Simulation summary

Task: estimate the DFT-PBEsol result for MnNbO4 (Cmmm) (at 4 GPa).
Answer: largest on-site spin moment 3.321 Bohr magnetons

Task: estimate the DFT-PBE result for ordered PtGe0.25Si0.75 (#160).
Answer: ΔH_f -0.46 eV per atom

Task: estimate the MACE-MPA-0 (machine-learned potential) result for AlB2N3 (P-6m2) (remark: doubtful: it includes the strain energy of another functional's geometry).
Answer: ΔH_f -0.55 eV per atom

Task: estimate the DFT-PBEsol result for 4H-carborundum (P63mc configuration 1 prior to optimization).
Answer: energy relative to the R3m phase -0.35 meV/atom

Q: What does DFT-PBE give for ordered W0.5Mo0.5 (#65) ((001) biaxial strain, ε = +2%)?
A: The strain-induced change in total energy is 17.00 meV/atom and the ⟨σ_∥⟩ (tension positive) is 8.476 GPa.

Q: What does DFT-PBEsol give for WMo2 (Fmmm) (+4.5% uniaxial strain along [001])?
A: The cell length a is 3.108 Å, the b is 4.369 Å, the c-axis length is 13.90 Å, the density ρ is 13.23 g cm⁻³, the average distance from each atom to its closest neighbor is 2.681 Å and the minimum first-shell coordination distance d_min of Mo is 2.681 Å.

Task: estimate the DFT-r2SCAN result for Al4B4N5As3 (P3m1).
Answer: electronic density of states near the Fermi level (within about 0.4 eV) 0.115 states/eV per atom

Task: estimate the DFT (LDA) result for TaW3S8 (#8) ((100) biaxial strain, ε = +1%).
Answer: volume per atom 17.2 Å^3/atom

Task: estimate the WC result for La2RuAlO6 (#87).
Answer: electronic density of states near the Fermi level (within about 0.2 eV) 0.429 states/eV per atom, spin polarization around the Fermi energy -85.24 % and largest on-site spin moment 0.533 Bohr magnetons

Q: What does PET-OMat-S+D3(BJ) (machine-learned potential) give for GeSSe (#7)?
A: The B_0 is 23 GPa.

Q: What does PET-MAD-S 1.6 (machine-learned potential) give for ordered Ta0.5Nb0.5W (#10)?
A: The volume per atom is 16.9 Å^3/atom.

Q: What does DFT-PBE give for CuGaSiO4 (Cc)?
A: The min. optical phonon freq. at Γ (imag. as negative) is 83.65 cm-1.

Task: estimate the EAM (force field) result for Al7Mo (#200).
Answer: volume per atom 17.5 Å^3/atom

Q: What does MACE-MPA-0+D3(BJ) (machine-learned potential) give for Sc4Al3N7 (#166) ((0001) biaxial strain, ε = +1%)?
A: The volume per atom is 10.1 Å^3/atom.

Q: What does EAM (force field) give for TiTa (#65) ((001) biaxial strain, ε_∥ = +3%, ε_⊥ = 0)?
A: The strain-induced change in total energy is 30.52 meV/atom and the ⟨σ_∥⟩ (tension positive) is 8.660 GPa.

Task: estimate the DFT-PBE result for ordered Mg0.5Hg0.5B2C2 (#10).
Answer: electronic density of states near the Fermi level (within about 0.2 eV) 0.295 states/eV per atom

Task: estimate the DFT-PBEsol result for niobium(IV) oxide (#141) ((001) biaxial strain, ε = +1.5%).
Answer: lattice strain perpendicular to the (001) planes -0.472 %

Task: estimate the DFT-r2SCAN result for a sheet of Hf2TiSe6 (uniaxially strained by +1% along a shortest lattice vector).
Answer: ionization potential 5.74 eV

Q: What does DFT-PBEsol give for Na2Li2SeTe (P4mm) (remark: doubtful)?
A: The directionally averaged hole effective mass (harmonic mean) is 0.635 m0.

Q: What does PW91 give for PtPdSi (#216)?
A: The electronic density of states near the Fermi level (within about 0.2 eV) is 0.484 states/eV per atom and the mean Fermi speed is 6.168 10⁵ m/s.

Task: estimate the DFT-PBE result for RuCu3 (#65) (keeping the CoCu3 lattice) (remark: doubtful).
Answer: electronic density of states near the Fermi level (within about 0.2 eV) 0.371 states/eV per atom

Task: estimate the DFT-PBE result for LaAlSc2O6 (#156).
Answer: ΔH_f -3.00 eV per atom

Q: What does PBE+rVV10L give for MnFeB8 (#12)?
A: The net spin moment is 0.05 Bohr magnetons per atom.

Task: estimate the rigid-ion Morse (force field) result for ScAl3O6 (#155) (R32 ordered phase, 50% dissimilar pairs).
Answer: volume per atom 9.3 Å^3/atom

Task: estimate the MACE-MPA-0+D3(BJ) (machine-learned potential) result for GaAl2BSb4 (#6) (remark: without LO-TO splitting).
Answer: ω_max(Γ) 442 cm-1

Q: What does HSE06+D3(BJ) give for SbP4TaO10 (#7)?
A: The calculated band gap is 2.70 eV.

Task: estimate the DFT-PBEsol result for LaPrZn6Si4 (#191) ((0001) biaxial strain, ε = -1.2%).
Answer: calculated band gap 0.00 eV

Q: What does DFT-PBE give for KIrMnAs2 (#119)?
A: The electronic density of states near the Fermi level (within about 0.2 eV) is 0.350 states/eV per atom, the spin polarization around the Fermi energy is -20.26 % and the largest on-site spin moment is 2.378 Bohr magnetons.

Task: estimate the DFT (LDA) result for NiVSe4 (#65) (under 5 GPa).
Answer: cell length a 7.809 Å, b 7.965 Å, c-axis length 3.428 Å, density ρ 6.629 g cm⁻³, average distance from each atom to its closest neighbor 2.324 Å and average nearest-neighbor distance at the 6-coordinate Ni site 2.317 Å

Q: What does DFT-PBE give for magnesium monoxide?
A: The electron effective mass is 0.34 m0.

Q: What does DFT-r2SCAN give for TaNbCN (P4/mmm) (-2.4% biaxial strain in the (001) plane)?
A: The electronic density of states near the Fermi level (within about 0.2 eV) is 0.346 states/eV per atom, the mean Fermi speed is 9.289 10⁵ m/s, the strain-induced change in total energy is 34.44 meV/atom and the ⟨σ_∥⟩ (tension positive) is -22.19 GPa.

Q: What does GW (G0W0 from LDA) give for Mo2S3Se (P3m1) (-1.5% uniaxial strain along [1-100]) (remark: doubtful)?
A: The calculated band gap is 1.37 eV.
Experimentally, Mo2S3Se (alloy, P63/mmc) has an optical gap of 1.79 eV (1 layer, photoluminescence).